Crystal  Space group  Theory  Volume in a learned potential, at its own relaxed structure [Å³ per atom]  Formation energy in a learned potential, at its own relaxed structures [eV per atom]  Energy above rivals in a learned potential, at its own relaxed structures [meV per atom]  experiment
rhombohedral Fe<sub>3</sub>Ba<sub>6</sub>Ge<sub>5</sub>Te<sub>5</sub>  R-3m, No. 166  the learned potential PET-OMATPES, at its own relaxed structure and not DFT's  32.38  -1.238  33  -
orthorhombic ThB<sub>3</sub>C<sub>2</sub>  Amm2, No. 38  the learned potential PET-MAD, at its own relaxed structure and not DFT's  10.81  -0.114  375  -
triclinic W<sub>2</sub>Ni<sub>2</sub>La<sub>3</sub>O<sub>12</sub>  P1, No. 1  the learned potential PET-OMATPES, at its own relaxed structure and not DFT's  12.75  -2.662  83  -
hexagonal NiS (nickel sulphide)  P6<sub>3</sub>/mmc, No. 194  the learned potential PET-OMATPES, at its own relaxed structure and not DFT's  15.16  -0.143  310  NiS (R3m): volume 13.96 Å³/atom (diffraction); NiS (α): formation enthalpy -82 kJ/mol
tetragonal AlCuMn<sub>2</sub>Ba<sub>2</sub>P<sub>4</sub>  P-4m2, No. 115  the learned potential PET-OMATPES, at its own relaxed structure and not DFT's  20.81  -0.922  -35  -
rhombohedral Mn<sub>2</sub>TlF<sub>6</sub>  R3, No. 146  the learned potential PET-OMATPES, at its own relaxed structure and not DFT's  15.05  -2.663  67  -
orthorhombic Ag<sub>4</sub>KCl<sub>2</sub>  Cmmm, No. 65  the learned potential PET-MAD, at its own relaxed structure and not DFT's  22.80  -0.696  132  -
triclinic PtTl<sub>2</sub>I<sub>5</sub>  P-1, No. 2  the learned potential PET-MAD, at its own relaxed structure and not DFT's  40.91  -0.470  30  -
trigonal Ta<sub>2</sub>BSe<sub>2</sub>  P-3m1, No. 164  the learned potential PET-MAD, at its own relaxed structure and not DFT's  18.24  -0.914  0.0  -
Ta2BO2  P-3m1  the learned potential PET-MAD, at its own relaxed structure and not DFT's  12.29  -1.767  329  -
monoclinic RuCrLaNaO<sub>6</sub>  P2<sub>1</sub>, No. 4  the learned potential PET-OMATPES, at its own relaxed structure and not DFT's  11.46  -2.305  22  -
orthorhombic Ni<sub>2</sub>Ba<sub>2</sub>GeP  Pnma, No. 62  the learned potential PET-OMATPES, at its own relaxed structure and not DFT's  23.32  -0.662  154  -
orthorhombic TcO<sub>3</sub>H<sub>4</sub>Cl<sub>2</sub>  I222, No. 23  the learned potential PET-MAD, at its own relaxed structure and not DFT's  12.58  -1.086  9  -
CuH2F4  P21/c  the learned potential PET-MAD, at its own relaxed structure and not DFT's  9.23  -1.629  45  -
trigonal Al<sub>3</sub>Ni<sub>2</sub>NaO<sub>9</sub>  P-3, No. 147  the learned potential PET-OMATPES, at its own relaxed structure and not DFT's  9.19  -2.174  71  -
tetragonal ZnGa<sub>2</sub>O<sub>4</sub> (zinc gallium oxide)  I-4, No. 82  the learned potential PET-MAD, at its own relaxed structure and not DFT's  12.86  -1.889  134  -
monoclinic RhPdPI<sub>3</sub>  C2/m, No. 12  the learned potential PET-MAD, at its own relaxed structure and not DFT's  28.31  -0.360  82  -
Mg3RhPdCd  F-43m  the learned potential PET-MAD, at its own relaxed structure and not DFT's  18.31  -0.402  88  -
trigonal K<sub>2</sub>Si<sub>5</sub>O<sub>11</sub>  P3, No. 143  the learned potential PET-MAD, at its own relaxed structure and not DFT's  13.72  -2.741  152  -
Sc6Rh8Ir8Si7  Fm-3m  the learned potential PET-MAD, at its own relaxed structure and not DFT's  14.90  -0.971  60  -
Ba3Pb2Bi2O12  R32  the learned potential PET-MAD, at its own relaxed structure and not DFT's  16.00  -1.655  78  -
monoclinic CrGeF<sub>7</sub>  C2/c, No. 15  the learned potential PET-OMATPES, at its own relaxed structure and not DFT's  15.29  -2.736  55  -
cubic Ni<sub>14</sub>Ti<sub>7</sub>Si<sub>8</sub>  Fm-3m, No. 225  the learned potential PET-OMATPES, at its own relaxed structure and not DFT's  12.46  -0.478  267  -
monoclinic RhNi<sub>3</sub>Th<sub>4</sub>  Pm, No. 6  the learned potential PET-OMATPES, at its own relaxed structure and not DFT's  21.88  -0.532  21  -